Simulation summary

r2SCAN gives PrSi (space group Pnma) a width of the spectral range with hyperbolic behavior of 0.00 eV, a chroma √(a*² + b*²) of 1, a CIE 1976 lightness (L*) of 73, a CIELAB red–green component of -1, a b* of 0.0 and a minimum ħω_p over polarizations of 2.47 eV.

r2SCAN gives hexagonal CaNi4In6 (space group P-6m2, #187) a cell volume per atom of 19 Å3/atom.

AMSET without the carriers' screening of phonons (r²SCAN's bands fitted to HSE06's, with spin-orbit coupling) gives orthorhombic BaIn2Sb4 (space group Pnma, #62) an n-type Seebeck coefficient S (10¹⁹ cm⁻³, 600 K, AMSET) of -314 μV K⁻¹ and an intrinsic electron–polar-phonon scattering rate at 600 K of 64.4 per ps.

HSE06 gives wolframite-type manganese molybdate (remark: without spin-orbit coupling) an n-type Fermi surface complexity factor Nv*K* from HSE06 of 1.3, a HSE06 conduction-band effective mass in the light-mass direction of 1.41 mₑ, an effective mass m* of electrons along the axis of largest mass from the HSE06 hybrid functional of 6.16 mₑ, a HSE06 minimum direct CB1–CB2 splitting near the CBM of 0.06 eV, an assured Nv*K* for electrons (HSE06) of 1.3 and an assured conduction-band density of states effective mass at the HSE06 level of 3.00 mₑ.

PBEsol predicts that Ga2TeSe2 (space group I41md) (temperature: 300) has a κL along the c axis at 300 K from the phonon BTE with PBEsol of 1.49 W/(m·K).

HSE06 gives orthorhombic strontium hafnate (space group Pnma, #62) a calculated band gap Eg of 5.9 eV. Experimentally, SrHfO3 (Pnma) has a band gap of 6.1 eV (film, spectroscopic ellipsometry).

r2SCAN predicts that orthorhombic SrLaGa3 (space group Cmcm, #63) has a cell volume per atom of 27 Å3/atom.

r2SCAN gives a (101) slab of orthorhombic MgZnPtO4 (space group Imma, #74) (remark: may be polar) a specific surface energy of 1.8 J m-2.